Simulation summary

Fr$_2$TiCl$_6$ (Fm$\bar{3}$m) / BEEF-vdW / calculated band gap: 2.25 eV
NiCu$_2$Sn$_4$ (C2/m) / HSE06 / energy of formation: -0.09 eV/atom
Mg2HgZn2Te5 (R3m), +6.75% shear strain between [0001] and [11-20] / HSE06 / calculated band gap: 1.40 eV
BaSrTlTaO$_6$ (F$\bar{4}$3m) / HSEsol / highest zone-centre vibration of the computed cell: 869.9 cm⁻¹
LaCoPoO6 (P312) / r2SCAN / volume: 13.6 Å³/atom
Pt$_5$Cu (P4/mmm), using the Au$_5$Cu cell parameters / MS-PBEl / density of states within about 0.2 eV of the Fermi level: 1.572 states/eV per atom
Si$_2$SeS$_3$ (P$\bar{3}$m1) / HSE06+D3 / calculated band gap: 1.81 eV
Zn$_2$In$_3$GaO$_8$ (R$\bar{3}$m) / PBEsol (remark: without LO-TO splitting) / top optical phonon: 603 cm-1
Co$_4$Ni (I4/m) / LDA / net moment: 1.38 μB/atom
Ga2Al2BAs5 (R3m) / TASK / hole mass (harmonic mean over directions): 0.178 m_e
AuIn$_3$P$_2$Se$_2$ (P$\bar{4}$m2) / r2SCAN / energy of formation: -0.37 eV/atom
hexagonal diamond Sn (P6$_3$/mmc), -1% (0001) biaxial strain / WC (remark: without LO-TO splitting) / top optical phonon: 197 cm-1; vs expt.: unstrained Sn (beta-Sn, body-centred tetragonal, I41/amd): highest zone-centre phonon = 125.1 cm⁻¹ (300 K, Raman scattering)
Pb$_3$Ge$_7$ (R3m) / PBEsol / density of states within about 0.2 eV of the Fermi level: 0.298 states/eV per atom
BaAg2Se2 (P-3m1) / PBEsol / calculated band gap: 0.55 eV
Ca$_2$Sn$_3$As (Cm) / PBEsol / volume: 25.8 Å³/atom
Hf$_6$PtAl$_2$ (P$\bar{6}$2m) / r2SCAN (remark: without LO-TO splitting) / top optical phonon: 318 cm-1
YGaN$_2$ (R3m) / B3PW91 / calculated smallest direct gap: 2.710 eV
TiZrIn (P63/mmc) / HSE06 / bulk modulus: 111 GPa
Ga3AlAs3Sb (R3m), +1.2% shear strain between [0001] and [1-100] / r2SCANh / calculated band gap: 0.79 eV
LiNbIrIn (F$\bar{4}$3m) / PBEsol+DMFT / calculated band gap: 0.51 eV
RbTaF$_3$ (Pm$\bar{3}$m), -1.5% (001) biaxial strain / HSE06 / volume: 16.2 Å³/atom
Ru$_4$Hf$_3$Si (Im$\bar{3}$m) / PET-OMAD-S (machine-learned potential) / shear modulus (Hill average): 118.8 GPa / Young's modulus (Hill average): 300.8 GPa / highest zone-centre vibration of the computed cell: 236.0 cm⁻¹ / energy of mixing from RuSi and RuHf in the Pm-3m structure: 9.377 meV/atom / Poisson's ratio (Hill average): 0.266 / longitudinal speed of sound in a polycrystal: 5.345 km/s
MgGa$_2$S$_2$Te$_2$ (C2) / r2SCAN / volume: 27.3 Å³/atom
NiAg$_2$Zn$_3$ (P4/mmm) / SevenNet-0 (machine-learned potential) / bulk modulus: 101 GPa